Computed values

DFT-PBE predicts that monoclinic TaNbV<sub>2</sub>N<sub>4</sub> (tantalum niobium vanadium nitride) (Pm) ([100] axis strained uniaxially by -0.75%) has a longest distance from V to its first shell of neighbours of 2.237 Å and a mean transverse strain of 0.171 %.
SevenNet-0 (machine-learned potential) predicts that tetragonal Ag<sub>2</sub>HgSiTe<sub>4</sub> (I-42m) has a lowest optical phonon at the zone centre (negative if imaginary) of 25.26 cm⁻¹.
In experiments on NbN (hexagonal epsilon-NbN, P63/mmc), the bulk modulus is 373.3 GPa (ceramic, 300 K, ultrasonic interferometry). PET-OMAD-S (machine-learned potential) gives WC-type NbN (P-6m2) a bulk modulus of 296 GPa.
DFT-PBE predicts that Mo3AgS3 (P63/m) (remark: doubtful: it includes the strain energy of another functional's geometry) has a formation energy of -0.38 eV per atom.
PET-OMat-S (machine-learned potential) gives inverse perovskite InNSc<sub>3</sub> (+1% equibiaxial strain in (001)) an energy relative to the unstrained cell of 2.503 meV/atom and a mean in-plane stress, positive in tension of 2.214 GPa.
PET-OMat-S (machine-learned potential) predicts that trigonal NbZr<sub>2</sub>O<sub>6</sub> (niobium zirconium oxide) (P-3m1) (+1.2% equibiaxial strain in (0001)) has a volume of 11.1 Å³ per atom.
DFT (LDA) gives MnFeCo3Pd3 (Pmmm) a density of states within about 0.2 eV of the Fermi level of 1.272 states/eV per atom, a spin polarisation near the Fermi level of -2.87 % and a largest spin moment on one atom of 2.849 μB.
DFT-HSE06 predicts that trigonal BrPTi (P3m1) has a calculated smallest direct gap of 2.029 eV.
SevenNet-l3i5 (machine-learned potential) predicts that orthorhombic Co-Fe-Pt-Ni compound CoFePt<sub>2</sub>Ni<sub>4</sub> (Pmmm) has a volume of 12.1 Å³ per atom.
SevenNet-0 (machine-learned potential) gives In7P5As2 (R3m) (+1% biaxial strain in the (0001) plane) a volume of 27.6 Å³ per atom.
DFT (LDA) gives trigonal ordered In<sub>0.5</sub>Al<sub>0.5</sub>N (P3m1) ([0001] axis strained uniaxially by +1.5%) an electron effective mass of 0.13 electron masses.
DFT-PBEsol predicts that tetragonal HfVO<sub>4</sub> (hafnium vanadium oxide) (P4/mmm) (at p = 6 GPa) has a magnetic moment of 0.17 μB per atom.
WC predicts that tetragonal KMgYN<sub>2</sub> (potassium magnesium yttrium nitride) (P-4m2) (at p = 3 GPa) has an electron effective mass of 0.33 electron masses.
DFT-PBEsol predicts that orthorhombic In<sub>2</sub>AlN<sub>3</sub> (indium aluminum nitride) (Cmc2<sub>1</sub>) ([010] axis strained uniaxially by -2%) has a volume of 13.4 Å³ per atom.
DFT-r2SCAN gives cubic Sn<sub>3</sub>N<sub>4</sub> (tin nitride) (I-43d) an electron effective mass of 0.11 electron masses.
DFT-PBE predicts that orthorhombic NTeZr<sub>2</sub> (Pmm2) (ε<sub>biax</sub> = +3% in the (100) plane, all other strains zero) has a density of states within about 0.2 eV of the Fermi level of 0.708 states/eV per atom, an energy relative to the unstrained cell of 26.68 meV/atom and a mean in-plane stress, positive in tension of 7.098 GPa.
DFT-PBE gives AgCu2Sb (P3m1) (+1.5% uniaxial strain along [11-20], other dimensions held) a mean distance to the nearest neighbour of 2.636 Å, a shortest distance from Ag to its first shell of neighbours of 2.552 Å and a longest distance from Ag to its first shell of neighbours of 3.297 Å.
r2SCAN+SOC predicts that cubic LiOsCa<sub>2</sub>O<sub>6</sub> (lithium osmium calcium oxide) (Fm-3m) has a density of states within about 0.2 eV of the Fermi level of 0.442 states/eV per atom.
Experimentally, HgS (P3221) has a highest zone-centre phonon of 342 cm⁻¹ (Raman and infrared spectroscopy). PET-OMat-S+D3(BJ) (machine-learned potential) gives cinnabar (HgS) (P3221) (remark: without LO-TO splitting) a highest zone-center phonon of 321 cm⁻¹.
SevenNet-0 (machine-learned potential) gives orthorhombic Hf<sub>2</sub>ZrO<sub>6</sub> (hafnium zirconium oxide) (Immm) a volume of 11.0 Å³ per atom.
DFT-r2SCAN gives SnHgCu2O4 (#121) a magnetic moment of 0.04 μB per atom.
PET-OMat-S (machine-learned potential) predicts that Co3InSnS2 (R-3m) (+0.75% shear strain between [11-20] and [0001]) has an energy relative to the unstrained cell of 0.165 meV/atom and a shear stress of 0.441 GPa.
DFT-PBEsol gives TiSiO4 (C2) (-1% biaxial strain in the (001) plane) an energy relative to the unstrained cell of 0.793 meV/atom and a mean in-plane stress, positive in tension of -0.472 GPa.
Measurements on unstrained AlO4Ta (Pbcn) find a volume of 10.06 Å³/atom (diffraction). MACE-MPA-0 (machine-learned potential) predicts that alumotantite (AlO<sub>4</sub>Ta) (+1.6% equibiaxial strain in (010)) has a volume of 10.5 Å³ per atom.